r2SCAN meta-GGA predicts that Pb2ScRuO6 [C2/m] has a modulus of rigidity (G) of 68 GPa and a modulus of elasticity in tension of 180 GPa. r2SCAN+U predicts that orthorhombic PrFeO3 has a modulus of rigidity (G) of 85 GPa and a modulus of elasticity in tension of 220 GPa. r2SCAN+U predicts that CsVF3 [P63mc] has a modulus of rigidity (G) of 25 GPa and a modulus of elasticity in tension of 65 GPa. r2SCAN meta-GGA gives tetragonal Ba3Sc2GeV2AsO5 [I4mm] a modulus of rigidity (G) of 48 GPa and a modulus of elasticity in tension of 122 GPa. r2SCAN meta-GGA predicts that monoclinic Fe7Co3Al10 [P2/m] has a modulus of rigidity (G) of 100 GPa and a modulus of elasticity in tension of 244 GPa. r2SCAN meta-GGA predicts that Mg2Hf3Ta2N8H2 [R-3m] has a modulus of rigidity (G) of 94 GPa and a modulus of elasticity in tension of 224 GPa. r2SCAN meta-GGA gives rhombohedral Cr2ReC [R-3m] a modulus of rigidity (G) of 139 GPa and a modulus of elasticity in tension of 357 GPa. r2SCAN meta-GGA gives trigonal CuScS2 [P3m1] a modulus of rigidity (G) of 41 GPa and a modulus of elasticity in tension of 107 GPa. r2SCAN meta-GGA predicts that cubic ordered Ba1.5Sr0.5HfReO6 [Pn-3m] has a modulus of rigidity (G) of 104 GPa and a modulus of elasticity in tension of 262 GPa. r2SCAN meta-GGA gives Cu3Ti-type Cu3Sn a modulus of rigidity (G) of 45 GPa and a modulus of elasticity in tension of 121 GPa. When it is measured, the shear modulus is 41.69 GPa (293 K, from Young's modulus and Poisson's ratio measured in compression) and the Young's modulus is 108.3 GPa (293 K, static compression test). r2SCAN+rVV10 gives rhombohedral TlH3Br4 [R-3c] a modulus of rigidity (G) of 6 GPa and a modulus of elasticity in tension of 16 GPa. r2SCAN meta-GGA gives cubic CoAlSi [F-43m] a modulus of rigidity (G) of 61 GPa and a modulus of elasticity in tension of 162 GPa. r2SCAN meta-GGA gives monoclinic Nb2N3 [P21/c] (spin-unpolarized) a modulus of rigidity (G) of 101 GPa and a modulus of elasticity in tension of 273 GPa. r2SCAN meta-GGA gives orthorhombic FeOsO4 [Cmmm] a modulus of rigidity (G) of 95 GPa and a modulus of elasticity in tension of 248 GPa. r2SCAN meta-GGA gives hexagonal Ca2CuZnGeAs [P-6m2] a modulus of rigidity (G) of 47 GPa and a modulus of elasticity in tension of 114 GPa. r2SCAN meta-GGA predicts that hexagonal Ti3W2B4C3 [P-6m2] has a modulus of rigidity (G) of 224 GPa and a modulus of elasticity in tension of 537 GPa.